First-principles data

When cesium lithium zirconium fluoride (CsLiZrF6) (P312, trigonal) is calculated with DFT-PBEsol, the volume is 18.4 Å³/atom. When Mg2CdY3Cu3 (Amm2) (-0.75% biaxial strain in the (001) plane) is calculated with DFT (r2SCAN), the lattice constant a is 3.916 Å, the lattice constant b is 12.80 Å, the lattice constant c is 7.499 Å, the density is 5.463 g/cm³, the mean distance to the nearest neighbour is 2.808 Å and the shortest distance from Y to its first shell of neighbours is 2.971 Å. When In2Ga2ZnCuO8 (Pm, monoclinic) (+1% uniaxial strain along [010]) is calculated with hybrid DFT (HSE06), the net magnetic moment is 0.07 μB/atom. We ran DFT-PBEsol on strontium magnesium iron oxide (Sr3MgFe2O9) (P-3m1, trigonal) (-4.5% biaxial strain in the (0001) plane, other dimensions held) (remark: doubtful) and found that its mean electron effective mass is 2.03 m_e. We ran HSE06+D3 on C10H10O4S2 (P-1) and found that its lattice constant a is 5.505 Å, its lattice constant b is 6.822 Å, its lattice constant c is 7.563 Å, its density is 1.645 g/cm³ and its mean distance to the nearest neighbour is 1.172 Å. Measurements on it find a = 5.563, b = 6.931, c = 7.617 Å (single crystal, 296 K, single-crystal X-ray diffraction, on the paper's own axes). We ran HSE12s on titanium cobalt nickel germanide (TiCoNi2Ge2) (P4mm, tetragonal) (remark: doubtful) and found that its volume is 14.3 Å³/atom. When Te4As3PSe2 (Cm, monoclinic) is calculated with MACE-MPA-0+D3(BJ) (machine-learned potential) (remark: without LO-TO splitting), the highest zone-center phonon frequency is 248 cm-1. When AgNbN2 (R-3m) is calculated with DFT-PBEsol, the volume is 13.1 Å³/atom. We ran SOGGA11 on rubidium thallium ruthenium fluoride (RbTlRuF6) (F-43m, cubic) and found that its spin polarisation near the Fermi level is -100 % and its largest spin moment on one atom is 1.502 μB. When the Cr-Ag compound CrAg2 (Cmcm, orthorhombic) is calculated with vdW-DF-cx (remark: not the ground state), the net magnetic moment is 1.42 μB/atom. When hafnium aluminum carbide (Hf2Al2C) (R-3m, rhombohedral) is calculated with rMS-RPBEl, the density of states within about 0.2 eV of the Fermi level is 0.497 states/eV per atom. When the Sr-Ni-In compound SrNi2In2 (C2/m, monoclinic) is calculated with PET-OMat-S (machine-learned potential), the lowest optical phonon at the zone centre (negative if imaginary) is 91.97 cm⁻¹. We ran DFT-PBEsol on PbCdSTe (R3m, rhombohedral) (+3% biaxial strain in the (0001) plane) and found that its volume is 26.9 Å³/atom. When manganese cobalt cadmium silicide (MnCoCdSi) (P4mm, tetragonal) (+3.6% biaxial strain in the (100) plane) is calculated with DFT (LDA), the density of states within about 0.2 eV of the Fermi level is 0.439 states/eV per atom, the mean Fermi velocity is 3.862 10⁵ m/s, the spin polarisation near the Fermi level is -5.35 % and the largest spin moment on one atom is 2.404 μB. When InAl2N2As (P3m1) (on the lattice of InAl2N2P) is calculated with DFT-PBEsol, the density of states within about 0.2 eV of the Fermi level is 0.140 states/eV per atom. When the Co-Pd-Sn compound CoPd3Sn4 (P-3m1, trigonal) is calculated with DFT-PBEsol, the formation energy is -0.43 eV/atom. When tungsten molybdenum silicide (W3MoSi8) (Cmmm, orthorhombic) (+2.4% biaxial strain in the (010) plane) is calculated with PET-MAD-S 1.6 (machine-learned potential), the volume is 13.9 Å³/atom. We ran DFT-PBEsol on MnFe6Co (P4/mmm) (+1.5% uniaxial strain along [001]) and found that its mean transverse strain is -0.545 %. We ran r2SCAN+rVV10 on 3R-tantalum carbosulfide and found that its density of states within about 0.2 eV of the Fermi level is 0.262 states/eV per atom. When the Pt-Ni-Pd compound Pt10NiPd (P2/m, monoclinic) is calculated with PBEsol+DMFT, the largest lasting moment of a d shell in the paramagnet is 0.474 μB, the largest instantaneous moment of a d shell is 1.050 μB and the mass enhancement of the quasiparticles is 1.229. When calcium iridium rhodium oxide (CaIrRhO6) (P-31m, trigonal) is calculated with SevenNet-l3i5 (machine-learned potential) (remark: without LO-TO splitting), the highest zone-center phonon frequency is 574 cm-1. When cobalt iridium hafnium silicide (CoIrHf3Si4) (Cm, monoclinic) is calculated with hybrid DFT (HSE06), the density of states within about 0.2 eV of the Fermi level is 0.354 states/eV per atom. We ran rVV10 on HfZrTi2S4Se4 (C2/m) (at 4 GPa) and found that its volume is 20.9 Å³/atom. When rhombohedral AgBiSe2 (R-3m) (at 1.5 GPa) is calculated with MN12-L, the median energy of the optical transitions is 2.670 eV.